Simulation summary

Within DD-RSH-CAM with spin-orbit coupling, Li2WO3(TeO3) (No. 14) (r²SCAN-relaxed geometry) is found to have a calculated direct gap E_g^dir of 6.10 eV.

Within BLYP, orthorhombic HoFeO3 (remark: 4f levels left out) is found to have a calculated direct gap E_g^dir of 0.09 eV. Experimentally, it has a band gap of 2.07 eV (orthorhombic GdFeO3-type perovskite, powder, 300 K, UV-Vis-NIR absorption).

Within r²SCAN0, vacancy-ordered double perovskite Rb2SnBr6 is found to have a calculated direct gap E_g^dir of 3.44 eV.

Within B3LYP, LaCuOS (No. 129) (r²SCAN-relaxed geometry) is found to have a calculated direct gap E_g^dir of 3.31 eV. In experiments on it, the band gap is 3.1 eV.

K2CuNbS4 (No. 70) was studied in PBE0, where its calculated direct gap E_g^dir equals 3.95 eV.

Hg7InS6Cl5 (No. 2) (geometry from r2SCAN plus rVV10 nonlocal correlation) was studied in G0W0@r²SCAN, plus r²SCAN's shift by spin-orbit coupling, where its calculated direct gap E_g^dir equals 2.83 eV.

Within PBE0, CaCuP2O7 (No. 14) is found to have a calculated direct gap E_g^dir of 5.06 eV.

Within G0W0@HSE06, HoN (No. 225) (r²SCAN-relaxed geometry) (remark: 4f levels left out) is found to have a calculated direct gap E_g^dir of 1.68 eV. Measurements on HoN (Fm-3m) find a smallest direct gap of 1.48 eV (film, optical spectroscopy).

Cs2CdGe3Se8 (No. 19) was studied in revPBE (remark: it relaxed far from the starting structure), where its calculated direct gap E_g^dir equals 1.66 eV. In the lab, Cs2CdGe3Se8 (P212121) shows a band gap of 2.49 eV (orthorhombic).

K2Hg3Sn2S8 (Aea2) was studied in vdW-DF2, where its calculated direct gap E_g^dir equals 1.33 eV.

beta-FeSe (No. 129) was studied in r²SCANh, where its calculated direct gap E_g^dir equals 1.54 eV.

LiCrGe2O6 (P21/c) was studied in HSE06+D3, where its calculated direct gap E_g^dir equals 4.96 eV.

Within G0W0@PBE, NaAsS2 (P21/c) (on the r2SCAN structure) is found to have a calculated direct gap E_g^dir of 2.32 eV. Measurements on it find a band gap of 2.23 eV.

Within PBE0, red bronze KMo3O9 (DFT+U geometry obtained with the r2SCAN functional) is found to have a calculated direct gap E_g^dir of 1.66 eV.

tetragonal KN3 (No. 140) was studied in HSE06+D3, where its calculated direct gap E_g^dir equals 5.61 eV.

Within DFT (PBE), Rh2O3 (R-3c) is found to have a calculated direct gap E_g^dir of 0.83 eV. Measurements on Rh2O3 (III, Pbca) find a band gap of 1.2 eV.